{"formula": "Cs2HfS4", "sg": "No. 63", "xc": "HSE", "theoretical energy band gap [eV]": 2.53}
{"formula": "ZnSb2O4", "sg": "P42/mbc", "xc": "DD-r2SCANH with spin-orbit coupling", "theoretical energy band gap [eV]": 4.36}
{"formula": "CuAu-ordered silver indium diselenide", "sg": "No. 115", "xc": "r2SCANh", "theoretical energy band gap [eV]": 0.74, "experiment": "AgInSe2 (I-42d): band gap 1.2 eV"}
{"formula": "Ca3Ga2As2S2", "sg": "No. 166", "xc": "r2SCANh", "theoretical energy band gap [eV]": 1.46}
{"formula": "La2CoOsAl4", "sg": "No. 11", "xc": "r²SCAN", "theoretical energy band gap [eV]": 0.00}
{"formula": "BaZr4Tc3As", "sg": "No. 129", "xc": "r²SCAN", "theoretical energy band gap [eV]": 0.00}
{"formula": "RbTaN2", "sg": "Pna21", "xc": "HSE", "theoretical energy band gap [eV]": 3.33, "experiment": "RbTaN2 (Pbca): band gap 2.5 eV (powder, diffuse reflectance)"}
{"formula": "InS", "sg": "P-3m1", "xc": "r2SCAN+rVV10", "theoretical energy band gap [eV]": 1.09, "experiment": "InS (β, orthorhombic, Pnnm): band gap 2.07 eV (indirect)"}
{"formula": "ordered Cd0.5Zn0.5SiN2", "sg": "No. 7", "xc": "HSE", "theoretical energy band gap [eV]": 3.59}
{"formula": "Sc3Ti4WN8", "sg": "R-3m", "xc": "r²SCAN", "theoretical energy band gap [eV]": 0.00}
{"formula": "MoGa3Al12Sb15P", "sg": "No. 160", "xc": "HSE", "theoretical energy band gap [eV]": 0.51}
{"formula": "CsCa2NH2", "sg": "No. 164", "xc": "G0W0 with spin-orbit coupling", "theoretical energy band gap [eV]": 1.85}
{"formula": "Cu2ZnO2", "sg": "P3121", "xc": "r²SCAN", "theoretical energy band gap [eV]": 0.76}
{"formula": "Hf4Zr9N14", "sg": "P-3m1", "xc": "r²SCAN", "theoretical energy band gap [eV]": 0.00}
{"formula": "rock-salt scandium monocarbide", "xc": "r²SCAN", "theoretical energy band gap [eV]": 0.00, "experiment": "band gap 0 eV (a metal, no gap)"}
{"formula": "CeHfSi2O8", "sg": "No. 119", "xc": "HSE", "theoretical energy band gap [eV]": 3.72}
{"formula": "Ti2Ge2N", "sg": "No. 186", "xc": "r²SCAN", "theoretical energy band gap [eV]": 0.00}
{"formula": "AgGa7Ti8O28", "sg": "P1", "xc": "HSE", "theoretical energy band gap [eV]": 2.33}
{"formula": "CaTh(BO3)2", "sg": "No. 148", "xc": "r²SCAN", "theoretical energy band gap [eV]": 5.43}
{"formula": "Rb2LiLaH6", "sg": "No. 225", "xc": "HSE", "theoretical energy band gap [eV]": 2.84}
{"formula": "Mn2GeO6", "sg": "No. 65", "xc": "HSE", "theoretical energy band gap [eV]": 1.89}
{"formula": "LiTlBa2Mg4W2O8(PO4)4", "sg": "No. 146", "xc": "r2SCAN+rVV10", "theoretical energy band gap [eV]": 2.69}
{"formula": "Li4ZnGe2TeSe6", "sg": "No. 9", "xc": "r2SCAN+rVV10", "theoretical energy band gap [eV]": 2.09}
{"formula": "CuBeP", "sg": "No. 216", "xc": "HSEsol", "theoretical energy band gap [eV]": 1.37}